DFT results

Calculations on MnCo3 (P-6m2) with DFT (PBE) (remark: doubtful) yield a density of electronic states g(E) within roughly 0.2 eV on either side of the Fermi level of 1.348 states/eV per atom, a ⟨vF⟩ of 2.714 10⁵ m/s, a spin polarisation of the electronic states near the Fermi level of 5.23 % and a maximum local spin moment of 1.496 μB. In experiments on Co0.75Mn0.25 (alloy, Fm-3m), the ordered moment is 0.6 μB (for Co, average moment). Calculations on TiSiO4 (titanium orthosilicate) (Cmmm) with DFT (PBE) yield a reciprocal of the direction-averaged inverse hole effective mass of 1.830 m0, a G_VRH of 140.8 GPa, a Hill-averaged Young's modulus of 351.9 GPa, a Voigt-Reuss-Hill Poisson ratio ν_VRH of 0.249 and a longitudinal acoustic velocity (polycrystalline average) of 10.10 km s⁻¹. With rVV10, we obtain for MnNBr (P-6m2) (on the lattice of ReNBr) a net spin moment of 0.74 μB per atom. Calculations on rhombohedral antimony (+2% equibiaxial strain in (0001)) with DFT (PBEsol) yield an out-of-plane strain normal to (0001) of -2.099 %.